DFT results

According to HSE06, Fe3Co3Ni4 (space group P3m1, trigonal) has a net magnetic moment μ of 1.82 μB/atom. In the lab, Fe3Co3Ni4 (alloy, Fm-3m) shows a saturation moment per atom of 1.459 μB (saturation magnetisation from 60-300 K extrapolated to 0 K).